[HSE03] L10 FePt in P4/mmm, at 2 GPa: net spin moment = 1.80 μ_B/atom [measured: FePt (P4/mmm) at ambient pressure: net moment = 1.7 μB/atom]
[LDA] ZnRhF6 in P-3: net spin moment = 0.12 μ_B/atom